{"formula": "Be8Hg30PbSe40Tc", "sg": "P1", "xc": "r2SCAN+rVV10", "shear modulus of elasticity [GPa]": 16, "Young's modulus E [GPa]": 43}
{"formula": "3R-copper gallium oxide", "xc": "HSE", "theoretical smallest direct band-gap energy E_g,dir [eV]": 3.79, "theoretical E_g^SOC [eV]": 2.42, "observed": "band gap 2.55 eV (powder, optical absorption); CuGaO2 (Pna21): band gap 1.47 eV (powder, diffuse reflectance absorption edge)"}
{"formula": "CTi3(10-12) slab", "sg": "P-3m1", "xc": "r²SCAN", "specific surface energy [J/m^2]": 2.17}
{"formula": "AgWO3", "sg": "Pm-3m", "xc": "r2SCANh", "heat of formation [eV per atom]": -1.58}
{"formula": "BaLaBiZnO6", "sg": "Pc", "xc": "r²SCAN", "magnetic moment [μ_B/atom]": 0.00}
{"formula": "Ge16OsRh31", "sg": "Pm", "xc": "r²SCAN", "bulk modulus [GPa]": 210}
{"formula": "CdHgPt(10-11) slab", "sg": "P-62m", "case": "slab: large", "xc": "learned potential, on a structure that it relaxed and DFT didn't", "oxygen adsorption energy predicted by a machine-learning interatomic potential on a structure optimised by the potential rather than by DFT [eV]": 1.56, "OH adsorption energy E_ads by machine-learned force field (MLFF-optimised geometry, not re-optimised with DFT) [eV]": 0.19, "O adsorption energy minus OH adsorption energy from a machine-learned potential (geometry optimised with that potential, not DFT) [eV]": 1.37}
{"formula": "Cu2Ga4O7", "sg": "C2/m", "xc": "r2SCAN+U", "magnetic moment [μ_B/atom]": 0.00}
{"formula": "O7Pm2Ti2", "sg": "Fd-3m", "xc": "r²SCAN", "D_calc [g/cc]": 6.09, "decomposition energy (negative if stable) [meV atom⁻¹]": 7}
{"formula": "anti-rutile dititanium nitride", "xc": "r²SCAN", "magnetic moment [μ_B/atom]": 0.00}
{"formula": "Sr4ScIrSb2O12", "sg": "R-3", "xc": "r²SCAN", "volume per atom [Å^3/atom]": 12.9}
{"formula": "Bi2Cu5Ni2Sn6", "sg": "P-3m1", "xc": "r²SCAN", "shear modulus of elasticity [GPa]": 34, "Young's modulus E [GPa]": 90}
{"formula": "Ba6Ir5Te16", "sg": "C2/m", "xc": "r²SCAN", "D_calc [g/cc]": 7.08, "decomposition energy (negative if stable) [meV atom⁻¹]": 111, "cohesive energy [eV per atom]": 4.14, "N(E_F) [per eV per atom]": 0.43}
{"formula": "Be2C2Ti", "sg": "P-3m1", "xc": "a learned potential, on a structure that the potential relaxed and DFT didn't", "MLIP-relaxed volume (no DFT relaxation) [Å^3/atom]": 8.08, "E_f (MLIP energy and geometry, not DFT-relaxed) [eV per atom]": -0.531, "machine-learned force field energy above the hull of competing phases (MLFF-optimised geometry, not optimised by DFT) [meV atom⁻¹]": 42}
{"formula": "Li4Mg3O5", "sg": "R-3m", "xc": "DD-r2SCANH", "difference between the lowest direct and fundamental band gaps (E_dir − E_g) in DD-r2SCANH [eV]": 0.00}
{"formula": "GeW3", "sg": "P4/nmm", "xc": "r²SCAN", "bulk modulus [GPa]": 261}
{"formula": "AlNa2O2Sc5Sn2", "sg": "I4/mmm", "xc": "r²SCAN", "magnetic moment [μ_B/atom]": 0.00}
{"formula": "Ga15Ho8Sb", "sg": "P-6m2", "xc": "HSE", "D_calc [g/cc]": 8.23, "decomposition energy (negative if stable) [meV atom⁻¹]": 44}
{"formula": "Li4MgO3(21-2) slab", "sg": "P2/c", "xc": "r²SCAN", "r2SCAN energy change on adsorption of H2 without dissociation [eV]": -0.06}
{"formula": "N3NaSi2(112) slab", "sg": "Imm2", "xc": "r2SCAN+rVV10", "remark": "may be polar", "specific surface energy [J/m^2]": 2.09}
{"formula": "lithium indium oxide (LiInO2)", "sg": "P2", "xc": "r²SCAN", "theoretical energy gap [eV]": 2.18, "observed": "LiInO2 (tetragonal, I41/amd): band gap 4.0 eV (powder, UV-vis diffuse reflectance)"}
{"formula": "Co2ScSi2Ti(101) slab", "sg": "P21/m", "xc": "r²SCAN", "electron work function [eV]": 3.64}
{"formula": "B2MnO6Zr(10-17) slab", "sg": "R-3", "xc": "r2SCAN+U", "specific surface energy [J/m^2]": 1.07}
{"formula": "AlSbO4", "sg": "P21212", "xc": "r2SCAN+rVV10", "decomposition energy (negative if stable) [meV atom⁻¹]": 30}